Simulation summary

## CrMo3Ru2 [R-3m], +2.4% biaxial strain in the (11-20) plane
r2SCAN results
volume: 15.0 Å³ per atom

## strontium scandate [Ama2], biaxially strained by -0.5% in the (010) plane
PBEsol results
volume: 16.6 Å³ per atom

## Au₅Cu [P4/mmm]
r2SCAN results
volume: 16.5 Å³ per atom

## SnSi₅ [I-4m2]
PBEsol results
volume: 22.1 Å³ per atom

## In₂AlBP₄ [Amm2]
GFN1-xTB (tight binding) results
volume: 21.4 Å³ per atom

## Pd₅Zn [Cmmm]
HSE06 results
volume: 14.7 Å³ per atom

## LaIr₃Rh₂ [P6/mmm]
r2SCAN+rVV10 results
volume: 17.5 Å³ per atom

## BaSr4N2Te2 [C2/m]
PBEsol results
volume: 30.3 Å³ per atom

## Cr₃MnSn₂ [P4mm]
N12 results
volume: 13.8 Å³ per atom

## Pb3S2Se [I4/mmm], at 4 GPa
SCAN+rVV10 results
volume: 25.5 Å³ per atom

## CrFeCoSi [F-43m]
HISS results
remark: doubtful
volume: 12.5 Å³ per atom

## Zn₂TiSnO₆ [R3]
PBEsol results
volume: 10.7 Å³ per atom

## Cu₃AsS₄ [P-43m], biaxially strained by +0.8% in the (001) plane
PBEsol results
volume: 18.0 Å³ per atom
expt.: unstrained Cu3AsS4 (Pmn21): volume 18.27 Å³/atom (diffraction)

## AgCuAl [P-3m1]
r2SCAN+SOC results
volume: 14.4 Å³ per atom

## B₃As₂Sb [P3m1], biaxially strained by -1.5% in the (10-10) plane
PET-OMat-S (machine-learned potential) results
volume: 15.1 Å³ per atom

## germanium(IV) oxide [Ama2]
PBEsol results
volume: 16.4 Å³ per atom
expt.: GeO2 (P42/mnm): volume 9.23 Å³/atom (diffraction)